When Ti3Te4 in C2/m is calculated with r²SCAN, the volume is 25 Å^3/atom. Experimentally, Na3Sb (P63/mmc) has a volume of 29.48 Å³/atom (diffraction). When hexagonal Na3Sb in P63/mmc is calculated with revTPSS, the volume is 30 Å^3/atom. We ran r²SCAN on Cr₄Fe₅ in #139 and found that its volume is 12 Å^3/atom. We ran r²SCAN on Ba2CeNpO6 in Fm-3m and found that its volume is 17 Å^3/atom.